DFT results

Y7Pd2S2 (space group Imm2), (0 1 0)-oriented surface, slab thickness = 7.4 Å
functional: DFT-HSE06
computed band gap: 0.00 eV

Y3ZnAl2 (space group P4/mmm), Ni_Al defect, substituted fraction x = 1/8
functional: DFT-HSE06
remark: doubtful: it includes the strain energy of another functional's geometry
substitution energy: 0.53 eV

CdHg4Te5 (space group I-4), neutral Te_i defect, 30-atom supercell, elemental reference states
functional: SevenNet-0 (machine-learned potential)
formation energy: 0.79 eV

Fe3B4 (space group Immm), (0 1 0)-oriented surface, slab thickness = 7.4 Å
functional: DFT-HSE06
computed band gap: 0.00 eV

Sc3Rh4Ga (space group R-3m), Si substituting for Ga, 1 in 4
functional: MACE-MPA-0 (machine-learned potential)
substitution energy: 0.15 eV

Li2ZrO3 (space group Cmmm), (010) surface, 9.5 Å film
functional: rigid-ion Morse (force field)
surface energy: 0.73 J/m²

SnTeS4 (space group Pmn21), sheet, 4-layer slab
functional: TPSS
electron affinity: 5.08 eV

Pt3Ni4 (space group Immm), (010) surface, 8.9 Å film
functional: BEEF-vdW
density of states within about 0.2 eV of the Fermi level: 1.432 states/eV per atom
spin polarisation near the Fermi level: -66.28 %
largest spin moment on one atom: 0.818 μB

BaPt4Pd8 (space group C2/m)
functional: DFT-r2SCAN
lattice constant a: 10.60 Å
lattice constant b: 9.186 Å
lattice constant c: 5.283 Å

Sn2GeS3Se3 (space group P3m1), neutral S-on-Ge antisite, 36-atom cell
functional: r²SCAN+D3(BJ)
mean outward shift of the defect site's first shell of neighbours: 0.037 Å
largest shift of a host atom: 0.104 Å

bismuth orthoniobate (BiNbO4) (space group P-1)
functional: DFT (LDA)
computed widest gap near the Fermi level: 2.632 eV
computed gap between filled and empty levels: 2.632 eV
measured: optical gap = 3.36 eV (at an unstated temperature, by diffuse reflectance, on a polycrystal)

TiVSi4 (space group C2/m)
functional: DFT-HSE06
remark: doubtful: it includes the strain energy of another functional's geometry
formation energy: -0.45 eV per atom

CaZrP2 (space group R3m)
functional: DFT-PBEsol
formation energy: -1.24 eV per atom

CaPdIn2, (001) film, approx. thickness 8 Å, Sn instead of the outermost In
functional: DFT-r2SCAN
density of states within about 0.2 eV of the Fermi level: 0.710 states/eV per atom

IrAg2CuAl4 (space group P3m1), neutral O_i defect, 32-site supercell
functional: vdW-DF-C09
density of states within about 0.4 eV of the Fermi level: 0.272 states/eV per atom

Rb2CrF5 (space group P4/mmm), neutral v_Cr defect, 32-atom supercell, elemental reference states
functional: DFT-r2SCAN
formation energy: 11.03 eV